Computed values

We ran LDA on NbPBr (P-6m2) (-1.5% biaxial strain in the (0001) plane, other dimensions held) and found that its calculated VBM–CBM gap is 0.00 eV.

When YIn2N3 (C2/c) (-4.5% biaxial strain in the (001) plane, other dimensions held) is calculated with r²SCAN, the effective mass of electrons is 0.19 m0.

We ran PBE+D4 on antifluorite copper(I) sulfide and found that its isotropic shear modulus μ (Hill approximation) is 19.61 GPa, its isotropic Young's modulus in the Voigt–Reuss–Hill (VRH) scheme is 55.58 GPa, its elastic stiffness constant C11 is 126.7 GPa, its elastic stiffness constant C12 is 104.8 GPa and its elastic stiffness constant C44 is 29.02 GPa.

When CuTaS3 (Pnma) (-2% biaxial strain in the (001) plane) is calculated with r2SCAN0 (remark: doubtful: the step to a band edge, which was taken from another method's bands, may not hold here), the calculated VBM–CBM gap is 1.82 eV. When CuTaS3 (Pnma) is measured, the optical gap is 1.0 eV (roughly, at an unstated temperature, by diffuse reflectance, on a powder).

When LaScO3 (lanthanum scandate) (Pm-3m) (on the lattice of LaAlO3) is calculated with PBEsol, the ⟨d_NN⟩ is 2.042 angstrom and the average Sc-site bond length (6 nearest neighbors) is 1.886 angstrom.

We ran PBE on a two-dimensional crystal of SnSSe and found that its calculated VBM–CBM gap is 0.96 eV.

We ran PET-OMat-S (machine-learned potential) on B2 ScRu (Pm-3m) and found that its average volume per atom is 16.6 Å³ per atom. In the lab, it shows a volume of 16.43 Å³/atom (diffraction).

We ran GW (G₀W₀@PBE) on 6H-silicon carbide (P63mc) (+1.5% biaxial strain in the (0001) plane) and found that its calculated VBM–CBM gap is 2.75 eV. As measured, unstrained SiC (α (mainly 6H), P63mc) has a band gap of 2.86 eV (298 K).

We ran HSE06@PBE on NaBeAs (P63/mmc) and found that its calculated E_g^dir is 2.032 eV.

When cubic perovskite BaNbO3 (Pm-3m) is calculated with r2SCAN+rVV10, the calculated VBM–CBM gap is 0.00 eV.

When Mg7Se2Te5 (R3m) is calculated with PET-OMat-S (machine-learned potential) (remark: without LO-TO splitting), the maximum zone-center phonon frequency (no LO-TO splitting) is 300 cm⁻¹.

We ran PET-OMAD-S+D3(BJ) (machine-learned potential) on Al4Te2SeS (Cm) and found that its isotropic shear modulus μ (Hill approximation) is 17.89 GPa, its isotropic Young's modulus in the Voigt–Reuss–Hill (VRH) scheme is 45.67 GPa and its Voigt-Reuss-Hill Poisson ratio ν_VRH is 0.276.

When ZrVN2 (P4/mmm) is calculated with PBE (remark: doubtful: it includes the strain energy of another functional's geometry), the heat of formation is -1.23 eV/atom.

We ran optB88-vdW on TlAlSSe (R3m) (+1.5% biaxial strain in the (0001) plane) and found that its average volume per atom is 23.4 Å³ per atom.

When TiMo (Pm-3m) is calculated with PBE, the density of states within about 0.2 eV of the Fermi energy is 1.776 states/eV per atom, the mean carrier speed at the Fermi energy is 4.095 10⁵ m/s, the Drude plasma energy ħω_p averaged over directions is 8.332 eV and the product of resistivity and electron mean free path, averaged over directions is 3.723 10⁻¹⁶ Ω m².

When a two-dimensional crystal of GdYBr6 (-0.5% biaxial strain in its plane) is calculated with PBE, the net magnetic moment μ is 0.88 μB per atom.